Computed values

[OFR2] Sc3HfPd4 in R-3m, Nb substituting for Hf, 1 in 4: N(E) within ~0.4 eV of E_F = 0.793 states/eV per atom
[r2SCAN meta-GGA] TiNbMo4Ru2(11-20) surface in R-3m, #166, d_slab = 6.6 Å: N(E) within ~0.2 eV of E_F = 1.091 states/eV per atom
[DFT-LDA] ordered MoS0.5SeTe0.5 in Cm, #8, 2D sheet, 2-layer slab (remark: doubtful): electron affinity χ = 4.30 eV
[r2SCAN meta-GGA] MgRuAs in Pnma: N(E) within ~0.4 eV of E_F = 0.422 states/eV per atom
[HSE06 hybrid DFT] NaAg2AsO4 in I-42m, (100) surface, 7.4 Å film: average nearest-neighbour interatomic distance = 1.890 Å, extent of the slab's atomic coordinates along the surface normal = 6.949 Å, smallest interatomic separation = 1.666 Å
[DD-PBE0] ordered InP0.6As0.4 in C2, #5, Ga_{In} center (site 3 of 3), substituted fraction x = 1/20: calculated widest gap in the density of states around E_F = 0.764 eV, calculated HOMO-LUMO gap = 0.764 eV; vs expt.: InP0.6As0.4 (alloy, F-43m): band gap 0.93 eV (film, 4 K, photoluminescence)
[HLE17] FrGaP(100) surface in Immm, #71, d_slab = 3.9 Å: calculated band gap E_g = 1.74 eV
[r²SCAN+rVV10] InSbSe in Pm, sheet, 2 layers: cleaving energy = 0.28 J m⁻²
[DFT-LDA] Ti3Co2Au3 in P-62m, (10-10) surface, 17.6 Å film: N(E) within ~0.2 eV of E_F = 0.936 states/eV per atom
[DFT (PBEsol)] ScZr7 in Immm, #71: formation enthalpy = -0.01 eV per atom
[DFT-LDA] Pb5Sn3S8 in Pmm2, #25, Sn_{Pb}^× center (site 1 of 4), pure-element reservoirs, 32-atom supercell (remark: doubtful: it includes the strain energy of another functional's geometry): ΔE_f = 0.31 eV
[HSE06 hybrid DFT] Hf4InC2Sb, (11-20) slab, about 8 Å thick, orientation given in the ordered crystal's axes, with bismuth in place of the outermost antimony: N(E) within ~0.2 eV of E_F = 0.404 states/eV per atom
[DFT (PBEsol)] Nb8FeCo7Si8 in P-4m2, #115, far configuration (remark: doubtful): M_tot per cell = 0.350 μB, highest spin moment of any atom = 0.099 μB, pair interaction energy E_int (negative values indicate attraction) = 0.002 eV
[r2SCAN meta-GGA] Hf2TiN2(001) surface in C2/m, #12, d_slab = 5.6 Å: vacuum work function = 3.02 eV
[MS1] SrSn2Se3(110) surface in Pmc21, #26, d_slab = 11.3 Å (remark: doubtful: it includes the strain energy of another functional's geometry): E_surf = 0.26 J m⁻²
[PET-OMat-S (machine-learned potential)] Co6BGe2 in P-62m, #189, Ga_{Ge} center, substituted fraction x = 1/6: ΔE_sub = 0.02 eV